- trigonal Al₃N₂Sb (P3m1): DFT (PBEsol) volume 15.1 Å³ per atom
- YRh2Sn (I4/mmm): optB88-vdW volume 18.7 Å³ per atom
- trigonal Hf₂TiPt₉ (P3̄m1), -2.25% (0001) biaxial strain: DFT (PBEsol) volume 15.1 Å³ per atom
- tetragonal Zr₈AlIn (P4/m): r2SCAN-L volume 22.3 Å³ per atom
- B2 AuZn (Pm-3m): r2SCAN+rVV10 volume 15.4 Å³ per atom [expt.: volume 16.23 Å³/atom (diffraction)]
- Bi3SbS4Br4 (P1), +1.2% biaxial strain in the (100) plane: SevenNet-0+D3(BJ) (machine-learned potential) volume 27.2 Å³ per atom
- tetragonal Ni₃In (I4/mmm): hybrid DFT (HSE06) volume 12.6 Å³ per atom
- triclinic AgAl₇ (P1̄): DFT (r2SCAN) volume 16.2 Å³ per atom
- monoclinic CsKAgSb (P2₁/m): rev-vdW-DF2 volume 37.9 Å³ per atom
- trigonal Nb₃C₂ (P3̄m1): r2SCAN+SOC volume 13.1 Å³ per atom
- SrMgAgSn2 (F222): DFT (LDA) volume 25.0 Å³ per atom
- orthorhombic MgO₂ (Cmcm): CHGNet 0.3.0 (machine-learned potential) volume 10.7 Å³ per atom
- orthorhombic Sn₃Si₂Ge (Imm2): GFN1-xTB (tight binding) volume 27.5 Å³ per atom
- cubic MgCd₃S₄ (P4̄3m), -1.6% (001) biaxial strain: PET-OMat-S (machine-learned potential) volume 25.1 Å³ per atom
- monoclinic Sn₃Si₂Ge₂C₃ (Cm): AM05 volume 17.0 Å³ per atom
- cubic BaSrMgMoO₆ (F4̄3m): DFT (LDA) volume 12.4 Å³ per atom
- tetragonal CsPbBr₃ (I4/mcm): DFT (LDA) volume 36.9 Å³ per atom [expt.: CsPbBr3 (Pnma): volume 39.66 Å³/atom (293 K, diffraction)]
- rhombohedral GaBAs₂ (R3m), +0.5% (101̄0) biaxial strain: DFT (PBEsol) volume 18.1 Å³ per atom
- monoclinic Mg₅NbO₆ (C2/m): DFT (PBEsol) volume 9.8 Å³ per atom
- alpha-SnS (Pnma), +1% (100) biaxial strain: DFT (r2SCAN) volume 25.9 Å³ per atom [expt.: unstrained SnS (Pnma): volume 24.54 Å³/atom (diffraction)]
- InBiSe2 (R3m): r2SCAN+SOC volume 29.9 Å³ per atom
- hexagonal LaZnGa (P6₃/mmc): AM05 volume 22.5 Å³ per atom
- Cu2CdGeS2Se2 (Fmm2), -3.6% biaxial strain in the (001) plane: hybrid DFT (HSE06) volume 21.1 Å³ per atom
- CaRhAl4Si2 (P4/mmm): hybrid DFT (HSE06) volume 17.7 Å³ per atom
- trigonal CV₂ (P3̄m1): DFT (LDA) volume 10.3 Å³ per atom [expt.: CV2 (Pbcn): volume 10.99 Å³/atom (diffraction)]
- tetragonal Zn₂SiTe₄ (I4̄2m): LAK volume 32.2 Å³ per atom
- Ta8Zr3Nb (C2/m): hybrid DFT (HSE06) volume 19.3 Å³ per atom
- tetragonal PbHg₄Se₄Te (I4̄m2): HISS volume 32.0 Å³ per atom
- monoclinic ScInAl₂N₄ (C2/m): DFT (r2SCAN) volume 10.1 Å³ per atom
- trigonal Mg₂ZnO₃ (P3m1), at 6 gigapascals: PET-OMat-S (machine-learned potential) volume 11.7 Å³ per atom
- CaCdSe2 (R-3m): AM05 volume 24.1 Å³ per atom
- tetragonal La₂AsTe (P4/mmm): DFT (PBEsol) volume 30.6 Å³ per atom